{"compound": "tetragonal ZnMg2O3", "space_group": "I4/mmm", "method": "r2SCAN meta-GGA", "directionally averaged lattice thermal conductivity κL at room temperature [W/(m·K)]": 21.20, "phonon thermal conductivity κph in the plane normal to c at room temperature [W/(m·K)]": 24.16, "average κL at room temperature (isotopically pure) [W/(m·K)]": 21.93}
{"compound": "B3PAsSb", "space_group": "Cm", "system": "+0.8% uniaxial strain along [100]", "method": "PET-OMAD-S (machine-learned potential)", "directionally averaged lattice thermal conductivity κL at room temperature [W/(m·K)]": 133.9, "average κL at room temperature (isotopically pure) [W/(m·K)]": 149.4}
{"compound": "AlB4N5", "space_group": "I-4", "system": "at 2 GPa", "method": "PET-OMAD-S (machine-learned potential)", "directionally averaged lattice thermal conductivity κL at room temperature [W/(m·K)]": 165.6, "phonon thermal conductivity κph in the plane normal to c at room temperature [W/(m·K)]": 167.2, "c-axis phonon thermal conductivity κph at room temperature [W/(m·K)]": 162.5, "average κL at room temperature (isotopically pure) [W/(m·K)]": 177.2}
{"compound": "orthorhombic Ga3InP4", "space_group": "Amm2", "method": "PET-OMAD-S+D3(BJ) (machine-learned potential)", "directionally averaged lattice thermal conductivity κL at room temperature [W/(m·K)]": 37.45, "average κL at room temperature (isotopically pure) [W/(m·K)]": 38.86}
{"compound": "layered hexagonal MoMgN2", "system": "+0.8% [11-20] uniaxial strain", "method": "PET-OMat-S+D3(BJ) (machine-learned potential)", "directionally averaged lattice thermal conductivity κL at room temperature [W/(m·K)]": 60.64, "phonon thermal conductivity κph in the plane normal to c at room temperature [W/(m·K)]": 75.83, "c-axis phonon thermal conductivity κph at room temperature [W/(m·K)]": 30.26, "average κL at room temperature (isotopically pure) [W/(m·K)]": 75.61}
{"compound": "TiGeO4", "space_group": "Cmmm", "system": "-1.5% uniaxial strain along [001]", "method": "PET-MAD-S 1.6 (machine-learned potential)", "directionally averaged lattice thermal conductivity κL at room temperature [W/(m·K)]": 22.33, "average κL at room temperature (isotopically pure) [W/(m·K)]": 22.76}
{"compound": "wurtzite MgTe", "space_group": "P63mc", "method": "GGA-PBEsol", "directionally averaged lattice thermal conductivity κL at room temperature [W/(m·K)]": 8.599, "phonon thermal conductivity κph in the plane normal to c at room temperature [W/(m·K)]": 8.150, "c-axis phonon thermal conductivity κph at room temperature [W/(m·K)]": 9.497, "average κL at room temperature (isotopically pure) [W/(m·K)]": 8.838}
{"compound": "CdI2-type hafnium disulfide", "method": "PET-OMat-S+D3(BJ) (machine-learned potential)", "directionally averaged lattice thermal conductivity κL at room temperature [W/(m·K)]": 11.05, "phonon thermal conductivity κph in the plane normal to c at room temperature [W/(m·K)]": 15.03, "c-axis phonon thermal conductivity κph at room temperature [W/(m·K)]": 3.087, "average κL at room temperature (isotopically pure) [W/(m·K)]": 11.12}
{"compound": "trigonal LaYO3 (lanthanum yttrium oxide)", "space_group": "P-3m1", "system": "superlattice with 2/2 periodicity", "method": "PET-OMat-S (machine-learned potential)", "directionally averaged lattice thermal conductivity κL at room temperature [W/(m·K)]": 2.370, "phonon thermal conductivity κph in the plane normal to c at room temperature [W/(m·K)]": 2.440, "c-axis phonon thermal conductivity κph at room temperature [W/(m·K)]": 2.231, "average κL at room temperature (isotopically pure) [W/(m·K)]": 2.371}
{"compound": "Mg2Zn6S5Se3", "space_group": "P3m1", "method": "PET-OMat-S (machine-learned potential)", "directionally averaged lattice thermal conductivity κL at room temperature [W/(m·K)]": 9.098, "phonon thermal conductivity κph in the plane normal to c at room temperature [W/(m·K)]": 10.52, "c-axis phonon thermal conductivity κph at room temperature [W/(m·K)]": 6.247, "average κL at room temperature (isotopically pure) [W/(m·K)]": 9.458}
{"compound": "orthorhombic AlScMgO4", "space_group": "Imma", "method": "GGA-PBEsol", "directionally averaged lattice thermal conductivity κL at room temperature [W/(m·K)]": 21.07, "average κL at room temperature (isotopically pure) [W/(m·K)]": 21.21, "experiment": "AlScMgO4 (R-3m): thermal conductivity = 6.2 W/(m K) (295 K, dc heated bar)"}
{"compound": "orthorhombic BaZnO2 (barium zincate)", "space_group": "Cmcm", "system": "under 10 GPa", "method": "r2SCAN meta-GGA", "directionally averaged lattice thermal conductivity κL at room temperature [W/(m·K)]": 8.271, "average κL at room temperature (isotopically pure) [W/(m·K)]": 8.362}
{"compound": "3C-silicon carbide", "method": "r2SCAN meta-GGA", "directionally averaged lattice thermal conductivity κL at room temperature [W/(m·K)]": 486.7, "average κL at room temperature (isotopically pure) [W/(m·K)]": 567.2, "experiment": "thermal conductivity = 5 W/(cm K) (β (cubic, 3C))"}
{"compound": "BaMg2O3", "space_group": "Immm", "system": "-0.8% biaxial strain in the (100) plane", "method": "PET-OMat-S (machine-learned potential)", "directionally averaged lattice thermal conductivity κL at room temperature [W/(m·K)]": 8.262, "average κL at room temperature (isotopically pure) [W/(m·K)]": 8.411}
{"compound": "c-hafnium(IV) nitride", "method": "PET-MAD-S 1.6 (machine-learned potential)", "directionally averaged lattice thermal conductivity κL at room temperature [W/(m·K)]": 4.258, "average κL at room temperature (isotopically pure) [W/(m·K)]": 4.267}
{"compound": "RbYS2", "space_group": "R-3m", "system": "at 1 GPa", "method": "PET-OMAD-S (machine-learned potential)", "directionally averaged lattice thermal conductivity κL at room temperature [W/(m·K)]": 4.779, "phonon thermal conductivity κph in the plane normal to c at room temperature [W/(m·K)]": 5.363, "c-axis phonon thermal conductivity κph at room temperature [W/(m·K)]": 3.612, "average κL at room temperature (isotopically pure) [W/(m·K)]": 4.828}
{"compound": "SiGe", "space_group": "Imm2", "method": "PET-OMAD-S (machine-learned potential)", "directionally averaged lattice thermal conductivity κL at room temperature [W/(m·K)]": 46.04, "average κL at room temperature (isotopically pure) [W/(m·K)]": 51.96}
{"compound": "cubic CdBe3Se4", "space_group": "P-43m", "method": "PET-OMat-S+D3(BJ) (machine-learned potential)", "directionally averaged lattice thermal conductivity κL at room temperature [W/(m·K)]": 11.87, "average κL at room temperature (isotopically pure) [W/(m·K)]": 12.76}
{"compound": "orthorhombic SnZnCu2S2Se2", "space_group": "Fmm2", "method": "PET-MAD-S 1.6 (machine-learned potential)", "directionally averaged lattice thermal conductivity κL at room temperature [W/(m·K)]": 6.540, "average κL at room temperature (isotopically pure) [W/(m·K)]": 6.654}
{"compound": "tetragonal SnHgAg2S4", "space_group": "I-42m", "method": "r2SCAN meta-GGA", "remark": "doubtful: two programs disagree under PBEsol", "directionally averaged lattice thermal conductivity κL at room temperature [W/(m·K)]": 0.558, "phonon thermal conductivity κph in the plane normal to c at room temperature [W/(m·K)]": 0.594, "c-axis phonon thermal conductivity κph at room temperature [W/(m·K)]": 0.484, "average κL at room temperature (isotopically pure) [W/(m·K)]": 0.559}
{"compound": "wurtzite boron phosphide", "method": "r2SCAN meta-GGA", "directionally averaged lattice thermal conductivity κL at room temperature [W/(m·K)]": 402.3, "phonon thermal conductivity κph in the plane normal to c at room temperature [W/(m·K)]": 425.4, "c-axis phonon thermal conductivity κph at room temperature [W/(m·K)]": 356.0, "average κL at room temperature (isotopically pure) [W/(m·K)]": 436.5, "experiment": "BP (F-43m): thermal conductivity = 540 W/(m K); BP (cubic, F-43m): thermal conductivity = 500 W/(m K) (298 K)"}
{"compound": "1T-hafnium diselenide", "space_group": "P-3m1", "method": "PET-MAD-S 1.6+D3(BJ) (machine-learned potential)", "directionally averaged lattice thermal conductivity κL at room temperature [W/(m·K)]": 5.994, "phonon thermal conductivity κph in the plane normal to c at room temperature [W/(m·K)]": 8.278, "c-axis phonon thermal conductivity κph at room temperature [W/(m·K)]": 1.427, "average κL at room temperature (isotopically pure) [W/(m·K)]": 6.045}
{"compound": "monoclinic ZrHf3S8", "space_group": "P2/m", "method": "PET-OMat-S (machine-learned potential)", "directionally averaged lattice thermal conductivity κL at room temperature [W/(m·K)]": 2.551, "average κL at room temperature (isotopically pure) [W/(m·K)]": 2.559}
{"compound": "CuAl2AsSe2", "space_group": "I-4m2", "method": "r2SCAN meta-GGA", "remark": "doubtful: two programs disagree under PBEsol", "directionally averaged lattice thermal conductivity κL at room temperature [W/(m·K)]": 8.768, "average κL at room temperature (isotopically pure) [W/(m·K)]": 8.901}
{"compound": "wurtzite aluminum phosphide", "method": "PET-OMat-S (machine-learned potential)", "directionally averaged lattice thermal conductivity κL at room temperature [W/(m·K)]": 80.44, "phonon thermal conductivity κph in the plane normal to c at room temperature [W/(m·K)]": 82.73, "c-axis phonon thermal conductivity κph at room temperature [W/(m·K)]": 75.86, "average κL at room temperature (isotopically pure) [W/(m·K)]": 80.44, "experiment": "AlP (F-43m): thermal conductivity = 0.9 W/(cm K) (300 K); AlP (zincblende, F-43m): thermal conductivity = 0.9 W/(cm K), thermal conductivity = 90 W/(m K) (298 K)"}
{"compound": "rhombohedral AlInN2", "space_group": "R-3m", "system": "under 3 GPa", "method": "PET-OMat-S (machine-learned potential)", "directionally averaged lattice thermal conductivity κL at room temperature [W/(m·K)]": 10.02, "phonon thermal conductivity κph in the plane normal to c at room temperature [W/(m·K)]": 9.996, "c-axis phonon thermal conductivity κph at room temperature [W/(m·K)]": 10.07, "average κL at room temperature (isotopically pure) [W/(m·K)]": 10.03}
{"compound": "trigonal Al6Mg2CaC6", "space_group": "P-31m", "method": "r2SCAN meta-GGA", "directionally averaged lattice thermal conductivity κL at room temperature [W/(m·K)]": 13.44, "phonon thermal conductivity κph in the plane normal to c at room temperature [W/(m·K)]": 15.48, "c-axis phonon thermal conductivity κph at room temperature [W/(m·K)]": 9.375, "average κL at room temperature (isotopically pure) [W/(m·K)]": 13.65}
{"compound": "ScInAl2N4", "space_group": "R-3m", "system": "at 10 GPa", "method": "PET-OMat-S+D3(BJ) (machine-learned potential)", "directionally averaged lattice thermal conductivity κL at room temperature [W/(m·K)]": 18.76, "phonon thermal conductivity κph in the plane normal to c at room temperature [W/(m·K)]": 21.17, "c-axis phonon thermal conductivity κph at room temperature [W/(m·K)]": 13.96, "average κL at room temperature (isotopically pure) [W/(m·K)]": 18.78}
{"compound": "hexagonal SnSi3", "space_group": "P-6m2", "system": "+0.5% [0001] uniaxial strain", "method": "PET-OMat-S (machine-learned potential)", "directionally averaged lattice thermal conductivity κL at room temperature [W/(m·K)]": 31.79, "phonon thermal conductivity κph in the plane normal to c at room temperature [W/(m·K)]": 38.20, "c-axis phonon thermal conductivity κph at room temperature [W/(m·K)]": 18.96, "average κL at room temperature (isotopically pure) [W/(m·K)]": 34.46}
{"compound": "tetragonal Al5P4As", "space_group": "I-4", "system": "under 1 GPa", "method": "PET-OMat-S (machine-learned potential)", "directionally averaged lattice thermal conductivity κL at room temperature [W/(m·K)]": 40.10, "phonon thermal conductivity κph in the plane normal to c at room temperature [W/(m·K)]": 40.51, "c-axis phonon thermal conductivity κph at room temperature [W/(m·K)]": 39.28, "average κL at room temperature (isotopically pure) [W/(m·K)]": 40.10}
{"compound": "tetragonal AlBAs2", "space_group": "P-4m2", "system": "-1% (100) biaxial strain", "method": "PET-OMAD-S (machine-learned potential)", "directionally averaged lattice thermal conductivity κL at room temperature [W/(m·K)]": 36.24, "phonon thermal conductivity κph in the plane normal to c at room temperature [W/(m·K)]": 45.12, "c-axis phonon thermal conductivity κph at room temperature [W/(m·K)]": 18.49, "average κL at room temperature (isotopically pure) [W/(m·K)]": 36.98}
{"compound": "orthorhombic Cd3S2Se", "space_group": "Cmc21", "method": "PET-OMat-S+D3(BJ) (machine-learned potential)", "directionally averaged lattice thermal conductivity κL at room temperature [W/(m·K)]": 5.822, "average κL at room temperature (isotopically pure) [W/(m·K)]": 6.005}